DFT results

Na2CdSi in F-43m, No. 216 was studied in GGA-PBE, where its volume per atom equals 21.1 Å3/atom.
A 2D slab of LaOBiS2 was studied in HSEsol, where its conduction band minimum below the vacuum level equals 4.37 eV.
A 2D slab of SnGeSe2 in Pmc21, No. 26 (1 layer) was studied in rev-vdW-DF2, where its calculated min. direct gap equals 1.191 eV.
Within r²SCAN, I_{Se} in CZTSe (Cu2ZnSnSe4) in I-42m, No. 121 (1 in 20) (remark: doubtful: it includes the strain energy of another functional's geometry) is found to have a substitution energy E_sub of 0.70 eV.
Within GGA-PBE, the (110) surface of HfPtS2Se2 in Imm2, No. 44 (5.3 Å film) is found to have an ionization potential of 5.54 eV.
silver (Ag) was studied in PET-OMat-S (machine-learned potential), where its volume per atom equals 17.9 Å3/atom. In experiments on it, the volume is 16.87 Å³/atom (diffraction).
MgTiB4 in P6/mmm was studied in PET-MAD-S 1.6 (machine-learned potential), where its shear modulus (VRH average) equals 147.8 GPa, its Hill-averaged Young's modulus equals 334.1 GPa, its second-order elastic constant C11 equals 429.0 GPa, its second-order elastic constant C12 equals 20.87 GPa, its second-order elastic constant C13 equals 37.33 GPa and its second-order elastic constant C33 equals 315.5 GPa.
A sheet of Cu2WS4 in P-42m (2 layers) was studied in PBE+D3(BJ), where its calculated min. direct gap equals 1.713 eV.
Within HSE06@PBE, fluorite calcium fluoride is found to have a calculated bandgap of 9.23 eV. Measurements on it find a band gap of 11.8 eV.
The (10-10) surface of wurtzite indium arsenide (14.9 Å film) was studied in GGA-PBEsol, where its average nearest-neighbor distance ⟨d_NN⟩ equals 2.611 Å, its slab thickness between the outermost nuclei equals 12.99 Å and its smallest interatomic separation equals 2.550 Å.
Within GGA-PBE, Al_{Ga}^{0} (site 3 of 3) in Ga3AlO6 in R3, No. 146 (40-atom cell) is found to have a mean radial displacement of the defect's first coordination shell (positive outward) of -0.059 Å and a maximum host-atom displacement of 0.075 Å.
The (0001) surface of hcp Li in P63/mmc (20.0 Å film) was studied in r²SCAN, where its vacuum work function equals 3.23 eV. Experiment gives Li (phase not stated) a work function of 2.9 eV (polycrystal, flagged as not well substantiated, field emission).
Within r²SCAN, V_{W}^{0} in WMoO6 in P4mm, No. 99 (32-atom cell, from the pure elements) (remark: doubtful: it includes the strain energy of another functional's geometry) is found to have an E_f of 18.36 eV.
The (111) surface of NaTl-type LiCd in Fd-3m (11.5 Å film) was studied in BLYP (remark: doubtful: it includes the strain energy of another functional's geometry), where its surface energy per unit area equals 0.75 J/m².
Within SevenNet-l3i5 (machine-learned potential), LuYIr6B3C in P-6m2, No. 187 is found to have an ω_max(Γ) of the simulation cell of 747.6 cm⁻¹.
The (001) surface of CoCu5 in P2/m, No. 10 (6.2 Å film) was studied in GGA-PBEsol, where its vacuum work function equals 4.94 eV.
Within DFT-LDA, In_{Al} in MoRu2Al in Fm-3m, No. 225 (1 in 8) is found to have a mean density of states in a window of roughly ±0.4 eV centred on E_F of 0.776 states/eV per atom.
Within DFT-LDA, a (101) film of RuNi (about 8 Å thick ({111} on the underlying cubic axes), with Ag for the outermost Ni) is found to have a vacuum work function of 4.96 eV.
HgZn2O3 in Cm, No. 8 was studied in AM05, where its formation energy per atom equals -1.00 eV/atom.
Tl_{In} (site 2 of 2) in KNa3In2Al2 in P-4m2, No. 115 (1 in 8) was studied in PBE+D3, where its substitution energy E_sub equals 0.08 eV.
NbMoCN in P3m1, No. 156 was studied in optB86b-vdW, where its mean density of states in a window of roughly ±0.4 eV centred on E_F equals 0.328 states/eV per atom.
Ca2Mg2CdO5 in Immm, No. 71 was studied in rSCAN (remark: doubtful: it includes the strain energy of another functional's geometry), where its Mg4CdO5–Ca4CdO5 mixing energy (Immm endmembers as reference) equals 46.05 meV atom⁻¹.
Within GGA-PBEsol, the (11-20) surface of CdZnS2 in P3m1, No. 156 (3.9 Å film) is found to have an average nearest-neighbor distance ⟨d_NN⟩ of 2.318 Å, a slab thickness between the outermost nuclei of 2.626 Å and a smallest interatomic separation of 2.235 Å.
The (11-20) surface of GeSi3 in P3m1, No. 156 (5.8 Å film, hydrogen-capped) was studied in MACE-MPA-0 (machine-learned potential), where its excess energy per unit surface area vs. the bulk and free H2 molecules equals 0.093 J/m².